{"compound": "CsRb3TeSSe4", "space_group": "No. 8", "method": "MACE-MPA-0 (machine-learned potential)", "volume [Å³/atom]": 38.2}
{"compound": "Y4Ru4Ga", "space_group": "C2/m", "method": "MACE-MPA-0 (machine-learned potential)", "volume [Å³/atom]": 21.5}
{"compound": "Ti4ZnAlC2", "space_group": "No. 38", "method": "MACE-MPA-0 (machine-learned potential)", "volume [Å³/atom]": 13.9}
{"compound": "LuScMn4C4", "space_group": "No. 22", "method": "GGA-PBEsol", "volume [Å³/atom]": 10.6}
{"compound": "MnPtF6", "space_group": "No. 148", "method": "GGA-PBEsol", "remark": "not the ground state", "volume [Å³/atom]": 13.7, "measured": "volume 13.30 Å³/atom (diffraction)"}
{"compound": "La3Pd", "space_group": "Cmcm", "method": "r²SCAN", "volume [Å³/atom]": 31.5}
{"compound": "ordered CdSe0.25S0.75", "space_group": "No. 38", "method": "PET-OMAD-S (machine-learned potential)", "volume [Å³/atom]": 25.6}
{"compound": "Pd5Ag", "space_group": "P4/mmm", "method": "GGA-PBEsol", "volume [Å³/atom]": 14.9}
{"compound": "Ga3Al2B3P8", "space_group": "No. 16", "method": "MACE-MPA-0 (machine-learned potential)", "volume [Å³/atom]": 17.1}
{"compound": "rutile-type SiO2", "method": "MACE-MPA-0 (machine-learned potential)", "volume [Å³/atom]": 8.1, "measured": "volume 7.77 Å³/atom (300 K, diffraction)"}
{"compound": "Co2Ni3Pd3", "space_group": "P2/m", "method": "MACE-MPA-0 (machine-learned potential)", "volume [Å³/atom]": 12.8}
{"compound": "Co3Cu", "space_group": "No. 166", "method": "MEAM (force field)", "volume [Å³/atom]": 11.3}
{"compound": "SrCoRh4P2", "space_group": "No. 71", "method": "r²SCAN", "volume [Å³/atom]": 15.1}
{"compound": "Al2Mo5", "space_group": "No. 166", "method": "HSE", "volume [Å³/atom]": 15.3}
{"compound": "Si4GeCSn2", "space_group": "Pm", "method": "MS-B86bl", "volume [Å³/atom]": 21.1}
{"compound": "Ta5TiIn2", "space_group": "No. 139", "method": "GGA-PBEsol", "volume [Å³/atom]": 18.2}
{"compound": "Ti2TaRu3", "space_group": "No. 65", "method": "GGA-PBEsol", "volume [Å³/atom]": 14.6}
{"compound": "SnS", "space_group": "No. 129", "method": "MACE-MPA-0 (machine-learned potential)", "remark": "doubtful: it relaxed to a cell whose proportions differ from the given one's by over 8%", "volume [Å³/atom]": 27.4, "measured": "SnS (Pnma): volume 24.19 Å³/atom (diffraction)"}
{"compound": "TiSn3O8", "space_group": "Immm", "method": "GGA-PBEsol", "volume [Å³/atom]": 11.8}
{"compound": "AlBN2", "space_group": "No. 160", "method": "GGA-PBEsol", "volume [Å³/atom]": 8.2}
{"compound": "Cs2AgAs", "space_group": "No. 63", "method": "PET-MAD-S 1.6 (machine-learned potential)", "volume [Å³/atom]": 36.9}
{"compound": "SrAgTeBr", "space_group": "No. 129", "method": "HSE", "volume [Å³/atom]": 28.8}
{"compound": "Ba2Mg2Au2Si3Ge", "space_group": "C2", "method": "r²SCAN", "volume [Å³/atom]": 22.3}
{"compound": "CaMgGe", "space_group": "No. 129", "method": "HSE", "volume [Å³/atom]": 23.8}